How well do first-principles methods describe Ho2HgO4 (C2/m)?

Volume. Measurements give 14.80 Å³/atom (diffraction). Calculations give 14.52 Å³/atom with DFT (r2SCAN).